Silver at the niobium position in Nb₄N₅ (No. 87) (1 out of 16) was studied in r2SCAN, where its N(E) within ~0.4 eV of EF equals 0.176 states/eV per atom.

Copper at the iridium position in Y₅Ir₂ (No. 2) (1 out of 8) was studied in r2SCAN, where its N(E) within ~0.4 eV of EF equals 0.990 states/eV per atom.

Within WC, Y₂ScAlO₆ (No. 14) is found to have a calculated Eg^dir of 4.653 eV.

Within r2SCAN, Sr₃Pd₄Bi₂Sb₂ (No. 164) is found to have a N(E) within ~0.4 eV of EF of 0.323 states/eV per atom.

VFeSb (No. 194) was studied in PBEsol+DMFT, where its largest lasting magnetic moment of any d shell in the paramagnetic regime equals 0.910 μB, its maximum short-time (τ = 0) d-shell moment equals 2.127 μB and its quasiparticle mass renormalisation equals 1.951.

Within rev-vdW-DF2, W₂Mo₃S₆Se₄ (No. 8) is found to have a hole eff. mass (directional harmonic avg.) of 0.832 m0.

Within HSE06, a (112̄0)-oriented surface of Mg₄IrPtAl₂ (No. 187) (6.5 Å thin film) is found to have an electron work function of 4.03 eV.

A (110) film of Sc3Pd2Zn (about 9 Å thick) was studied in r2SCAN, where its N(E) within ~0.2 eV of EF equals 0.732 states/eV per atom.

A (100)-oriented surface of Cs₂IrClBr₅ (No. 107) (3.7 Å thin film) was studied in HSE06, where its calculated band gap equals 1.25 eV.

A neutral silicon vacancy (site 2 of 7) in Sn₄Ge₅Si₇ (No. 156) (calculated in a cell of 48 atoms) was studied in r²SCAN+rVV10 (remark: doubtful: the moment doesn't fit the electron count, so bands are partly filled on this k-mesh), where its total spin magnetic moment of the cell equals 0.667 μB and its maximum atom-resolved spin moment equals 0.117 μB.

Within BEEF-vdW, neutral hydrogen in an interstitial position in BaLaFeBiO₆ (No. 8) (calculated in a cell of 30 atoms) is found to have a N(E) within ~0.4 eV of EF of 0.168 states/eV per atom, a near-EF spin polarization of -1.02 %, a total spin magnetic moment of the cell of 13 μB and a maximum atom-resolved spin moment of 3.683 μB.

Within PET-MAD-S 1.6 (machine-learned potential), AuSnSb₂ (No. 122) is found to have a lowest zone-center optical phonon frequency (negative if imaginary) of 33.31 cm^-1.

AgMnSe2 (R3m) was studied in r2SCAN (remark: not the ground state), where its N(E) within ~0.2 eV of EF equals 0.369 states/eV per atom, its average Fermi velocity equals 3.664 10⁵ m/s, its near-EF spin polarization equals 99.92 % and its maximum atom-resolved spin moment equals 4.090 μB.

Within PBEsol, Ca₃SiS (No. 74) is found to have a hole eff. mass (directional harmonic avg.) of 0.715 m0, a shear modulus (VRH average) of 17.27 GPa, a modulus of elasticity (Hill average) of 45.51 GPa, a Poisson's ratio from the Hill-averaged bulk and shear moduli of 0.318, a longitudinal sound velocity vl (polycrystalline) of 5.447 km s⁻¹ and a transverse wave speed cT in a polycrystalline solid of 2.816 km s⁻¹.

When undoped Bi4Si3O12 (I-43d) is measured, the optical gap is 4.35 eV (single crystal, transmission cut-off wavelength). Re substituting for Si in Bi4Si3O12 (I-43d) (1 in 6) was studied in r2SCAN, where its calculated maximum gap around the Fermi energy equals 2.054 eV and its calculated highest occupied to lowest unoccupied eigenvalue gap equals 0.907 eV.

Within HSE06, indium at the gallium position (site 2 of 4) in Ga₇NAs₆ (No. 119) (1 out of 14) (remark: doubtful: it includes the strain energy of another functional's geometry) is found to have an energy of substitution of 0.52 eV.

Mg₃Be₃NiO₈ (No. 12) was studied in SCAN, where its formation energy per atom equals -2.37 eV/atom.

Within r²SCAN+rVV10, Hf₂CoSb (No. 11) is found to have a volume of 19.0 Å³/atom.

Within HSE06, a (010)-oriented surface of TaRh₂ (No. 65) (6.0 Å thin film) (remark: doubtful: it includes the strain energy of another functional's geometry) is found to have a specific surface energy of 2.88 J/m2.

Measurements on Sc2S3 (Fddd) find a band gap of 2.8 eV. Sc₂S₃ (No. 15) was studied in HSE06, where its calculated band gap equals 1.94 eV.

Within PBEsol, aluminum at the tin position in Pd₆SnBi₂ (No. 8) (1 out of 4) is found to have a N(E) within ~0.4 eV of EF of 0.416 states/eV per atom.

A (100)-oriented surface of Pt₇AlGe₂ (No. 139) (7.9 Å thin film) was studied in r²SCAN+D3(BJ)-ATM, where its specific surface energy equals 1.83 J/m2.

Within r2SCAN, RbIn₄I₅ (No. 87) is found to have a volume of 44.1 Å³/atom.

Within HSE06, a film, in (100) orientation, of CaMgPd (t ≈ 14 Å, outermost Mg atoms replaced with Sn) is found to have an electron work function of 4.00 eV.

Within PBEsol, a (001)-oriented surface of InSnSe₃ (No. 2) (21.6 Å thin film) is found to have an electron work function of 5.20 eV.

In₃Ga₉Al₁₂Ge₂As₂₂ (No. 8) (distant pair) was studied in r2SCAN, where its length of lattice vector a equals 7.019 angstrom, its b-axis length equals 12.16 angstrom, its unit-cell edge length c equals 26.60 angstrom and its minimum Ge–Ge separation equals 6.918 angstrom.

Within r2SCAN, CaNiGa₄ (No. 51) is found to have a formation energy per atom of -0.42 eV/atom.

Within LDA, the (001) surface of Mn2Fe (C2/c) (9.8 Å film) is found to have a calculated band gap of 0.00 eV.

Within r2SCAN, a (101)-oriented surface of BaFe₂Si₂ (No. 139) (15.2 Å thin film) (remark: doubtful: the cells may be in different spin or electronic states, so their differences needn't come from the stated change) is found to have a specific surface energy of 0.56 J/m2.

Neutral niobium on the palladium site (site 5 of 5) in NbPd₁₄Ag (No. 123) (32 atoms per supercell, pure elements as reference) was studied in r2SCAN, where its formation enthalpy equals -1.62 eV.

Ni₄Cu₃ (No. 139) was studied in MACE-MPA-0 (machine-learned potential) (remark: without LO-TO splitting), where its highest optical phonon frequency at Γ equals 261 cm^-1.

Se substituting for N in Hf3AlN (Cmcm) (1 in 6) was studied in r2SCAN, where its N(E) within ~0.4 eV of EF equals 0.442 states/eV per atom.